1. Mn2CoO3 [P-3m1, trigonal]: rigid-ion Morse (force field) (remark: doubtful: it relaxed to a cell whose proportions differ from the given one's by over 8%) B0 138 GPa
2. YNi2B2C [I4/mmm, tetragonal]: SCAN electronic density of states near the Fermi level (within about 0.2 eV) 0.470 states/eV per atom
3. 3R-CuAlO2: PBEsol volume 9.9 Å³/atom; vs measured: volume 10.04 Å³/atom (diffraction)
4. SnSi7Ge8 [P-4m2, tetragonal]: GFN1-xTB (tight binding) volume 23.7 Å³/atom
5. GeOSe [P213]: PBEsol mass density 6.333 g cm⁻³, mean nearest-neighbour distance 2.177 Å, cell parameter a 5.602 Å, average of the 3 shortest interatomic distances from the Ge site 2.028 Å
6. CdInAlO4 [R3m], +1.5% biaxial strain in the (0001) plane: PBE+D3(BJ) (remark: doubtful) hole eff. mass (directional harmonic avg.) 3.032 m0
7. Cs2LiSbCl6 [Fm-3m], at 4 GPa: PBEsol cell parameter a 9.983 Å, mass density 4.054 g cm⁻³, mean nearest-neighbour distance 2.652 Å, average of the 6 shortest interatomic distances from the Sb site 2.581 Å
8. Li2NiCuO4 [Imma, orthorhombic]: PBEsol (remark: doubtful) near-EF spin polarization 36.70 %
9. FeCoGa2 [P4/mmm, tetragonal], in the FePtGa2 lattice: SCAN electronic density of states near the Fermi level (within about 0.2 eV) 0.684 states/eV per atom, average Fermi velocity 3.565 10⁵ m/s, near-EF spin polarization -51.44 %, highest spin moment of any atom 2.537 μB
10. W4MoN5 [Cm, monoclinic], uniaxially strained by -1% along [100]: PET-MAD-S 1.6 (machine-learned potential) E_strain 1.092 meV atom⁻¹, σ_uniaxial (tensile > 0) -3.455 GPa
11. LaIn3 [Pm-3m, cubic]: PBE volume 27.6 Å³/atom
12. NbPSe [Immm, orthorhombic], uniaxially strained by +3% along [010]: r2SCAN electronic density of states near the Fermi level (within about 0.2 eV) 0.449 states/eV per atom
13. Ga2AlP2Sb [P3m1]: PBEsol formation energy from the elements -0.28 eV atom⁻¹
14. Ni3Zn3Ge2 [Pm, monoclinic], +0.5% equibiaxial strain in (001): LDA electronic density of states near the Fermi level (within about 0.2 eV) 0.395 states/eV per atom
15. SiO2 [Pna2_1, orthorhombic], +3% equibiaxial strain in (001): Vashishta (force field) E_strain 4.215 meV atom⁻¹, direction-averaged in-plane stress σip (positive for tension) 1.475 GPa
16. K2CuF4 [I4/mmm, tetragonal]: PBEsol (remark: not the ground state; doubtful) electronic density of states near the Fermi level (within about 0.4 eV) 0.316 states/eV per atom
17. ReO3-type WO3, +0.8% equibiaxial strain in (001): r2SCAN theoretical band-gap energy 0.86 eV; vs measured: unstrained WO3 (P21/c): band gap 2.62 eV
18. AlB2PAs2 [P3m1, trigonal]: MACE-MPA-0 (machine-learned potential) Hill-averaged shear modulus GH 45.40 GPa, E_VRH 116.1 GPa, elastic stiffness constant C11 148.6 GPa, elastic stiffness constant C12 50.05 GPa, elastic stiffness constant C13 49.98 GPa, elastic stiffness constant C33 194.0 GPa
19. Pb2InNbO6 [Pmm2, orthorhombic]: rev-vdW-DF2 mass density 7.851 g cm⁻³, mean nearest-neighbour distance 2.044 Å, cell parameter a 3.909 Å, lattice parameter b 7.950 Å, lattice parameter c 4.888 Å, average of the 5 shortest interatomic distances from the Nb site 1.949 Å
20. Fe5Ni3 [Cmmm, orthorhombic]: SevenNet-l3i5 (machine-learned potential) volume 11.4 Å³/atom
21. NaReO4 [I41/a], +3.6% biaxial strain in the (001) plane: PBEsol theoretical lowest direct bandgap 3.664 eV
22. Cd2Ta2O7 [Fd-3m], +1.5% biaxial strain in the (001) plane: CHGNet 0.3.0 (machine-learned potential) E_strain 4.785 meV atom⁻¹, direction-averaged in-plane stress σip (positive for tension) 3.800 GPa
23. cubic BaZrO3 [Pm-3m], -1% uniaxial strain along [111]: LDA theoretical band-gap energy 3.02 eV; vs measured: unstrained BaZrO3 (perovskite, Pm-3m): band gap 5.0 eV (powder, optical spectroscopy)
24. OsFe5Pt2 [Cmmm]: WC electronic density of states near the Fermi level (within about 0.2 eV) 1.247 states/eV per atom, near-EF spin polarization -4.33 %, highest spin moment of any atom 2.725 μB